Calculated properties

PBE gives L21 LaAg<sub>2</sub>In (under biaxial strain of +1.5% in the (110) plane) a V/N of 24 Å³/atom. Experiment gives unstrained LaAg2In (Fm-3m) a volume of 22.90 Å³/atom (diffraction).

r2SCAN gives CsMgI3 (space group P63/mmc) a V/N of 42 Å³/atom.

rigid-ion Morse (force field) gives rutile GeO2 (space group P42/mnm) (-1% uniaxial strain along [001]) a V/N of 9 Å³/atom. In the lab, unstrained GeO2 (P42/mnm) shows a volume of 9.23 Å³/atom (diffraction).

PET-OMat-S (machine-learned potential) predicts that hexagonal intermetallic Mg<sub>3</sub>Ir (space group #194) (under biaxial strain of +3% in the (0001) plane) has a V/N of 20 Å³/atom. In the lab, unstrained Mg3Ir (P63/mmc) shows a volume of 18.43 Å³/atom (diffraction).

SevenNet-0 (machine-learned potential) predicts that hexagonal Zr<sub>12</sub>MnCoTe<sub>4</sub> (zirconium manganese cobalt telluride) (space group #189) (under biaxial strain of +1% in the (0001) plane) has a V/N of 22 Å³/atom.

PBE predicts that polar orthorhombic zirconium dioxide has a V/N of 12 Å³/atom. When it is measured, the volume is 11.28 Å³/atom (diffraction).

PBEsol gives TiSi2O6 (space group C2) (-3.6% uniaxial strain along [010]) a V/N of 13 Å³/atom.

BLYP gives hexagonal ordered W<sub>0.5</sub>Mo<sub>0.5</sub>N (space group #187) (under biaxial strain of -1% in the (0001) plane) a V/N of 11 Å³/atom.

PBE gives half-Heusler yttrium palladium bismuthide a V/N of 25 Å³/atom.

LDA predicts that tetragonal intermetallic NbNiAl<sub>2</sub> (space group #119) (under biaxial strain of +3% in the (001) plane) has a V/N of 14 Å³/atom.

PBEsol+D3 gives AlAs (aluminum arsenide) (under biaxial strain of +1.5% in the (001) plane) a V/N of 23 Å³/atom. In the lab, unstrained AlAs (F-43m) shows a volume of 22.67 Å³/atom (diffraction).

PBE+rVV10L predicts that cubic BaSnO3 (space group Pm-3m) (+1.5% uniaxial strain along [110]) has a V/N of 15 Å³/atom. Experiment gives unstrained BaSnO3 (Pm-3m) a volume of 13.87 Å³/atom (diffraction).

PBE predicts that tetragonal RuNb<sub>2</sub>N<sub>3</sub> (ruthenium niobium nitride) (space group #139) has a V/N of 11 Å³/atom.

PBE+U gives hexagonal BaMn<sub>3</sub>SnO<sub>9</sub> (barium manganese tin oxide) (space group #188) a V/N of 16 Å³/atom.

GFN1-xTB (tight binding) predicts that Ga5AlAs6 (space group Cm) (+1.5% biaxial strain in the (001) plane) has a V/N of 24 Å³/atom.

PBE+SOC gives tetragonal LiAgTe (lithium silver telluride) (space group #129) a V/N of 21 Å³/atom.